Computed values

We ran r²SCAN on Mg₂Cu₃Ge (space group R3̄m) and found that its DOS near EF (about ±0.4 eV) is 0.249 states/eV per atom.

When a Zn₂SnO₄(110) slab (space group Cmmm) (film 9.6 angstroms in thickness) is calculated with rigid-ion Morse (force field), the surface energy σ is 0.84 J m-2.

When a Na substitutional on Ba in Ba₂SrTeO₆ (space group R3̄) (1 in every 8 substituted) is calculated with r²SCAN (remark: doubtful: the result may have an error that comes from the set-up or the analysis), the mean dopant-site bond length (CN = 9) is 2.949 angstrom.

We ran GGA-PBEsol on TaCrB₄ (space group P6/mmm) and found that its DOS near EF (about ±0.4 eV) is 0.451 states/eV per atom, its electron spin polarization in an energy window around EF is 33.29 % and its largest atomic spin magnetic moment is 1.599 μ_B.

We ran GGA-PBEsol on Ca₂HfPt₄Ga₃ (space group P4̄m2) and found that its DOS near EF (about ±0.4 eV) is 0.498 states/eV per atom.

We ran rVV10 on a Bi substitutional on Te (site 1 of 2) in Pt₄S₃Se₃Te₂ (space group P1) (1 in every 4 substituted) and found that its substitutional energy is 0.23 eV.

We ran r²SCAN on a RhCoNiAl₃(112̄0) slab (space group P3m1) (film 6.1 angstroms in thickness) and found that its net spin moment is 0.21 μB/atom.

When a RhCo(110) slab (space group I4₁/amd) (film 7.7 angstroms in thickness) is calculated with HSE (remark: doubtful: it includes the strain energy of another functional's geometry), the surface energy σ is 1.96 J m-2.

When BiSbSe₃ (space group Pmn2₁) is calculated with r2SCAN+D4, the calculated direct band gap is 1.121 eV.

When Li substituting for Ca in Ca2RuZn3 (space group R-3m) (1 in 8) is calculated with GGA-PBEsol, the substitutional energy is 0.22 eV.

When a (010)-oriented film of La₆Ag₅Al (approx. thickness: 8 Å, orientation: {110} (parent cubic basis)) is calculated with HSE12s, the calculated band gap is 0.00 eV.

When a neutral Mg-on-Ba antisite in BaSrMg2Si2 (space group P4mm) (24-atom cell) is calculated with rSCAN, the DOS near EF (about ±0.4 eV) is 0.128 states/eV per atom.

We ran HSE on ScAlN₂ (space group Pmc2₁) and found that its calculated band gap is 2.93 eV.

We ran r²SCAN on a Co₅InAl₄(110) slab (space group P4/mmm) (film 4.0 angstroms in thickness) and found that its net spin moment is 0.60 μB/atom.

We ran r2SCAN+D3(BJ) on the neutral Al vacancy (site 2 of 4) in TiAg₂Al₉ (space group P4/mmm) (vs. pure elements, 48 atoms/cell) and found that its formation energy E_f is 0.42 eV.

When Ca3SiO (space group Imma) is calculated with HSEsol, the calculated widest DOS gap near the Fermi level EF is 0.458 eV and the calculated ε(lowest unoccupied) − ε(highest occupied) is 0.458 eV. In experiments on Ca3SiO (Imma), the band gap is 0.87 eV (powder, diffuse reflectance).